DFT results

intermetallic Sc2AgGa3 in Pmm2, no. 25 by MACE-MPA-0 (machine-learned potential) → volume 18.4 Å³ per atom
rubidium thallium indium chloride RbTlIn2Cl4 in P2/m, no. 10, under biaxial strain of +2.4% in the (010) plane by PET-OMAD-S (machine-learned potential) → volume 32.7 Å³ per atom
ordered Ga0.75In0.25N in R3m, no. 160 by GFN1-xTB (tight binding) → volume 13.9 Å³ per atom
copper silver aluminum oxide CuAgAl2O4 in I-4, no. 82 by HISS → volume 11.8 Å³ per atom
RbCaCO3F in P-6m2 by SevenNet-0+D3(BJ) (machine-learned potential) → volume 15.2 Å³ per atom; vs observed: RbCaCO3F (P-62m): volume = 15.51 Å³/atom (293 K, diffraction)
Mg3SnSe4 in I-42m by DFT-LDA → volume 28.3 Å³ per atom
beryllium zinc telluride BeZnTe2 in P3m1, no. 156 by PET-OMAD-S+D3(BJ) (machine-learned potential) → volume 24.1 Å³ per atom
Ca2STe in R-3m by LAK → volume 28.3 Å³ per atom
lead cadmium telluride Pb3CdTe4 in Pmmm, no. 47, under biaxial strain of -1% in the (001) plane by r²SCAN → volume 32.8 Å³ per atom
platinum palladium telluride PtPdTe4 in P-3m1, no. 164 by GGA-PBEsol → volume 24.1 Å³ per atom
ordered Ga2Te1.5Se1.5 in P1, no. 1, 8 GPa by HSE → volume 24.2 Å³ per atom
BeS3TeZn3 in R3m, no. 160 by HSE12 → volume 20.4 Å³ per atom
intermetallic AuAg3 in I4/mmm, no. 139, under biaxial strain of -3% in the (001) plane by GGA-PBEsol → volume 16.4 Å³ per atom
CsF4O2OsRb in Cm, no. 8, under biaxial strain of -1.5% in the (001) plane by r²SCAN → volume 17.5 Å³ per atom
ordered AlP0.5As0.5 in Pmc21, no. 26, +0.5% axial strain in the [100] direction by GFN1-xTB (tight binding) → volume 21.5 Å³ per atom
intermetallic Sr2PtAu in P4/mmm, no. 123 by r²SCAN → volume 26.1 Å³ per atom